First-principles data

When orthorhombic K2VO3 (Cmcm, No. 63) is calculated with r²SCAN+U, the bulk modulus B0 is 62 GPa. When L21 Co2FeGe is calculated with DFT (PBEsol), the bulk modulus B0 is 208 GPa. We ran r²SCAN+rVV10 on Ga2PbTe (I-42d) and found that its bulk modulus B0 is 40 GPa. We ran r²SCAN+rVV10 on gallium phosphide and found that its bulk modulus B0 is 90 GPa. Experiment gives it a bulk modulus of 88.7 GPa. We ran DFT (r2SCAN) on orthorhombic thorium sesquisulfide (Pnma, No. 62) and found that its bulk modulus B0 is 99 GPa. When Ti4AlSb2 (I4/mcm) is calculated with DFT (r2SCAN), the bulk modulus B0 is 86 GPa. We ran DFT (r2SCAN) on trigonal LiSbTeO6 (P-31c, No. 163) and found that its bulk modulus B0 is 73 GPa. We ran r²SCAN+rVV10 on orthorhombic Ca2HgSb (Amm2, No. 38) and found that its bulk modulus B0 is 45 GPa. We ran DFT (r2SCAN) on rhombohedral Ba2Mg(BO3)2 (R-3m, No. 166) and found that its bulk modulus B0 is 99 GPa. We ran r²SCAN+U on orthorhombic K2Cu(CO3)2 (Fdd2, No. 43) and found that its bulk modulus B0 is 39 GPa. We ran DFT (r2SCAN) on Ga4SnO8 (C2/m) and found that its bulk modulus B0 is 165 GPa. When cubic Ti3SnO (Pm-3m, No. 221) is calculated with DFT (r2SCAN), the bulk modulus B0 is 136 GPa. When scheelite-type BaWO4 (I41/a) is calculated with DFT (r2SCAN), the bulk modulus B0 is 63 GPa. Measurements on it find a bulk modulus of 57 GPa. When orthorhombic Ta3SiC (Cmcm, No. 63) is calculated with DFT (r2SCAN), the bulk modulus B0 is 256 GPa. We ran r²SCAN+rVV10 on Cd2Sn2Sb3P (C2) and found that its bulk modulus B0 is 49 GPa. When Ba3In2O5F2 (I4/mmm) is calculated with DFT (r2SCAN), the bulk modulus B0 is 97 GPa. We ran DFT (r2SCAN) on tetragonal Mg2ZrO4 (P4_322, No. 95) and found that its bulk modulus B0 is 144 GPa. We ran r²SCAN+rVV10 on cubic NaCaP (F-43m, No. 216) and found that its bulk modulus B0 is 41 GPa. When triclinic AgBiP2S6 (P-1, No. 2) is calculated with r²SCAN+rVV10, the bulk modulus B0 is 29 GPa. We ran r²SCAN+U on popovite (Cu5O2(AsO4)2) and found that its bulk modulus B0 is 92 GPa. We ran DFT (r2SCAN) on rhombohedral Na3(BH4)2 (R-3m, No. 166) and found that its bulk modulus B0 is 14 GPa. When Ti2PdCu2 (P4/nmm) is calculated with DFT (r2SCAN), the bulk modulus B0 is 158 GPa. We ran DFT (r2SCAN) on L10 MnIr (P4/mmm) and found that its bulk modulus B0 is 225 GPa. We ran DFT (r2SCAN) on hexagonal Fe6Ge2Si (P-62m, No. 189) and found that its bulk modulus B0 is 175 GPa.